Computed values

| Crystal | Space group | Case | Method | Remark | Atomic volume [Å^3/atom] | lab value |
|---|---|---|---|---|---|---|
| Ba2TiSnO6 | P4/mmm | - | LDA+U | - | 12.9 | - |
| Ba3SrZr2Sn2O12 | I4mm | - | GGA-PBEsol | - | 14.2 | - |
| orthorhombic barium metatitanate | - | +1% biaxial strain parallel to (100) | rigid-ion Morse (force field) | doubtful | 12.9 | unstrained BaTiO3 (Amm2): volume = 12.87 Å³/atom (diffraction) |
| Mg10GaBi | C2 | - | vdW-DF-C09 | - | 22.7 | - |
| YVO3 | Imma | [010] axis strained uniaxially by -1% | CHGNet 0.3.0 (machine-learned potential) | - | 11.8 | unstrained YVO3 (Pnma): volume = 11.14 Å³/atom (diffraction) |
| CuZnPI | Pmm2 | at a pressure of 1 GPa | GGA-PBEsol | - | 22.3 | - |
| TiNbC | P3m1 | -1% biaxial strain in the (0001) plane | GGA-PBE | - | 13.4 | - |
| Pt3PdGeSi3 | Pm | - | PET-OMAD-S (machine-learned potential) | - | 15.1 | - |
| ordered W0.5Mo0.5Ge0.25Si1.75 | P4mm | - | LAK | - | 13.7 | - |
| FePtPdNi | Pmmm | +1.2% biaxial strain in the (010) plane | PET-OMat-S (machine-learned potential) | - | 13.7 | - |
| AgCuPdSn | R3m | at a pressure of 9 GPa | r²SCAN | - | 15.3 | - |
| chalcopyrite magnesium silicon nitride | - | +0.75% biaxial strain parallel to (001) | GGA-PBE | - | 10.8 | - |
| fcc Sb | Fm-3m | - | PET-OMAD-S (machine-learned potential) | - | 26.2 | volume = 24.49 Å³/atom (diffraction) |
| MoGeSi | Cmcm | - | PET-MAD-S 1.6 (machine-learned potential) | - | 14.1 | - |
| PdTe2 | Pa-3 | - | GGA-PBE | - | 24.9 | PdTe2 (P-3m1): volume = 23.90 Å³/atom (113 K, diffraction) |
| Li2TiTa | Pmm2 | - | GGA-PBEsol | - | 16.7 | - |